PET-OMat-S (machine-learned potential) run on ScIn4GaN6 (Cm), neutral In vacancy (site 3 of 4), 36-atom cell, from the pure elements finished: E_form = 6.1 eV
PBEsol run on BaS3 (barium trisulfide) (Aea2), (100) surface, 13.7 Å film finished: calculated minimum vertical band gap = 1.054 eV; vs lab value: BaS3 (P-421m): optical gap = 2.6 eV (give or take 0.1, at room temperature, from a Tauc plot of transmittance, on a polycrystalline film)
optB88-vdW run on Au2Sr3 (R-3), Ag atom occupying an Au lattice site, 1 in 12 (remark: doubtful: it includes the strain energy of another functional's geometry) finished: energy of substitution = 1.1 eV
PBEsol run on Al2Ru7CoTi6 (C2) finished: polycrystalline longitudinal elastic wave velocity vl = 6.742 km s⁻¹, isotropic aggregate VS = 3.705 km s⁻¹, elastic-constant Debye temperature TD = 513.7 K
PBEsol run on Y3PtAuAgIn3 (P3), neutral In-on-Y antisite, 27-atom cell finished: DOS within ~0.4 eV of EF = 0.421 states/eV per atom
vdW-DF2 run on AgLaOSe (P4/nmm), (100) surface, 8.2 Å film finished: VBM depth below vacuum = 4.2 eV
HSE06 run on Pd3Se (I-4) finished: calculated bandgap energy = 0.0 eV
HSE06 run on W2Ta3C5 (Immm), (001) surface, 15.5 Å film finished: calculated bandgap energy = 0.0 eV
HSE06 run on In6NP5 (P3m1) finished: calculated ε(lowest unoccupied) − ε(highest occupied) = 0.131 eV
PBEsol run on AlInY2N4 (Pm), Si atom occupying an Al lattice site, 1 in 4 (remark: doubtful) finished: energy of substitution = 0.7 eV
PBEsol run on Al3Ga4N7 (R3m) finished: calculated largest energy gap near the Fermi level = 2.254 eV, calculated ε(lowest unoccupied) − ε(highest occupied) = 2.254 eV
PBEsol run on Ti2VRuO6 (R3), neutral Ti vacancy (site 2 of 2), 40-atom cell finished: DOS within ~0.4 eV of EF = 0.527 states/eV per atom, degree of spin polarisation around EF = 61.21 %, net spin magnetisation per cell = 7.988 μB, maximum site-projected spin moment = 1.522 μB
SG4 run on In5P2As2Sb (Cm), Mg atom occupying an In lattice site (next to 2 As and 2 P), 1 in 15 (remark: doubtful: it includes the strain energy of another functional's geometry) finished: energy of substitution = -0.2 eV
PBEsol run on Cd5STe3Se (Cm) finished: mean atomic volume = 24 A^3/atom
r2SCAN run on SnCd3Te4 (Pm-3m) finished: isotropic aggregate VS = 1.924 km s⁻¹, elastic-constant Debye temperature TD = 208.1 K
r2SCAN run on Pd7Ti (I4/mmm) finished: DOS within ~0.2 eV of EF = 0.819 states/eV per atom